Computed values

With HSEsol, we obtain for Mg2BeSeTe2 (Imm2, No. 44) (+1.2% biaxial strain in the (010) plane) a calculated band-gap energy of 2.51 eV.

With HSE06 hybrid DFT, we obtain for Cd3MgS2Se2 (Cmmm) (-0.5% uniaxial strain along [010]) a calculated band-gap energy of 0.61 eV.

With GW (G₀W₀@r2SCAN), we obtain for AlGaSrS4 (P4/nbm, No. 125) a calculated band-gap energy of 4.50 eV.

With HSE06 hybrid DFT, we obtain for Al3Cu2Au (P4/mmm, No. 123) a calculated band-gap energy of 0.00 eV.

Calculations on Cu4Pd (P4_2/m, No. 84) with r2SCAN meta-GGA yield a calculated band-gap energy of 0.00 eV.

Calculations on Ni3Pt4Co2Fe3 (P2/m, No. 10) with HSE06 hybrid DFT yield a calculated band-gap energy of 0.00 eV.

Calculations on Hg3ZnSe2Te2 (R3m) with BEEF-vdW yield a calculated band-gap energy of 0.00 eV.

With DFT-LDA, we obtain for Pt3Nb (I4/mmm, No. 139) a calculated band-gap energy of 0.00 eV.

With r2SCANh, we obtain for ZnCd3STe3 (R3m, No. 160) a calculated band-gap energy of 1.23 eV.

Calculations on GeTiO3 (Amm2, No. 38) with GW (G₀W₀@PBE) yield a calculated band-gap energy of 3.47 eV.

With LAK, we obtain for PbB2SnO6 (R-3) a calculated band-gap energy of 4.27 eV.

Calculations on Sn5Co2Lu4 (C2/m, No. 12) with HSE12s yield a calculated band-gap energy of 0.00 eV.

Calculations on β-cristobalite SiO2 (I-42d) with DD-r2SCANH yield a calculated band-gap energy of 10.57 eV. Experiment gives SiO2 (phase not stated) a band gap of 9.0 eV (indirect).

With HSE12s, we obtain for ordered GeSe0.25Te0.75 (Pm, No. 6) (+1.6% uniaxial strain along [100]) a calculated band-gap energy of 0.38 eV.

With HSEsol, we obtain for CdSn2Br6 (P-31m, No. 162) (on the lattice of Pb2CdBr6) a calculated band-gap energy of 2.88 eV.

With HSEsol, we obtain for Co2Gd2B3C (P1, No. 1) a calculated band-gap energy of 0.00 eV.

With PBE0-1/3, we obtain for InAuMg2S4 (I-42m, No. 121) (+2% biaxial strain in the (001) plane) a calculated band-gap energy of 3.45 eV.

Calculations on HfSnPt2S8 (P2/m) (-2% biaxial strain in the (001) plane) with HSE06 hybrid DFT yield a calculated band-gap energy of 0.73 eV.

Calculations on AlNb2TiC2 (P6_3/mmc, No. 194) with HSE06 hybrid DFT yield a calculated band-gap energy of 0.00 eV.

With WC, we obtain for PtCsF6 (R-3m, No. 166) (-3% uniaxial strain along [1-100], other dimensions held) a calculated band-gap energy of 0.00 eV.

Calculations on SO2 (Aea2, No. 41) with DFT-LDA yield a calculated band-gap energy of 2.85 eV.

With HISS, we obtain for NbC (P-6m2, No. 187) a calculated band-gap energy of 0.00 eV. In the lab, NbC (Fm-3m) shows a band gap of 0 eV (a metal, no gap).

With HSE06 hybrid DFT, we obtain for Mn5VTa4 (P4/mmm, No. 123) (+1% biaxial strain in the (001) plane) a calculated band-gap energy of 0.00 eV.

With vdW-DF-C09, we obtain for ordered In0.8Ga0.2As (I-4, No. 82) a calculated band-gap energy of 0.00 eV. When In0.8Ga0.2As (alloy, zinc blende, F-43m) is measured, the band gap is 0.56 eV (film, 77 K, photoluminescence).

With HSE12s, we obtain for Cu3Zn4 (I4/mmm, No. 139) (remark: doubtful: it relaxed to a cell whose proportions differ from the given one's by over 8%) a calculated band-gap energy of 0.00 eV.

Calculations on Mn8CrVAl6 (I4/mmm, No. 139) with r2SCAN meta-GGA (remark: doubtful) yield a calculated band-gap energy of 0.00 eV.

Calculations on TlKO (C2/m, No. 12) with HSE06 hybrid DFT yield a calculated band-gap energy of 1.86 eV.

With SCAN0, we obtain for MgPbSe2 (Pmc2_1, No. 26) (on the lattice of PbCdSe2) a calculated band-gap energy of 3.29 eV.

With HSE06 hybrid DFT, we obtain for ordered Cd0.5Zn0.5O (P3m1, No. 156) (+1% uniaxial strain along [1-100]) a calculated band-gap energy of 1.28 eV.

With HSEsol+SOC, we obtain for HfRh4Ag2Si (P4/mmm) a calculated band-gap energy of 0.00 eV.

With HSE06 hybrid DFT, we obtain for RbTlHg2Sb2 (P-3m1) a calculated band-gap energy of 0.00 eV.

Calculations on ordered Sn0.375Ge0.25Si0.375 (P3m1, No. 156) (at 2 GPa) with MGGAC yield a calculated band-gap energy of 0.00 eV.